FeSO4 (iron(II) sulphate) (space group No. 62) was studied in HSEsol (remark: in its own antiferromagnetic order), where its net spin moment equals 0.00 Bohr magnetons per atom.
Measurements on CaZrO3 (Pm-3m) find a volume of 12.99 Å³/atom (diffraction). Within r2SCAN+D3, cubic calcium zirconium trioxide (space group No. 221) is found to have an average volume per atom of 13.8 Å³ per atom.
As measured, NaCeP2Se6 (P21/c) has a volume of 25.52 Å³/atom (293 K, diffraction). Within SCAN, NaCeP2Se6 (space group P21/c) is found to have an average volume per atom of 25.7 Å³ per atom.
Measurements on ZrAl3 (I4/mmm) find a volume of 17.28 Å³/atom (diffraction). Within vdW-DF3-opt2, D023 zirconium trialuminide is found to have an average volume per atom of 17.3 Å³ per atom.
As measured, Ni2SiO4 (Fd-3m) has a bulk modulus of 227 GPa (spinel, isothermal, K' fixed at 4). dinickel orthosilicate spinel was studied in PET-OMat, Reuss's bound at 300 K, on a structure that the potential relaxed and DFT didn't, where its incompressibility equals 190 GPa.
Measurements on Cs2TeI6 (Fm-3m) find a = 11.709 Å (300 K, time-of-flight neutron powder diffraction). Within r²SCAN, vacancy-ordered double perovskite cesium hexaiodotellurate(IV) is found to have a unit cell dimension a of 11.904 Å.
In experiments on Ba3NiO9Sb2 (P63mc), a = 5.837, c = 14.392 Å (hexagonal elpasolite, X-ray diffraction). Within PBE+U, Ba3NiO9Sb2 (space group No. 186) is found to have a unit cell dimension a of 5.870 Å and a unit-cell parameter c of 14.528 Å.
CaTaO2N (space group Pmc21) was studied in r²SCAN, where its formation energy from the elements equals -2.68 eV atom⁻¹.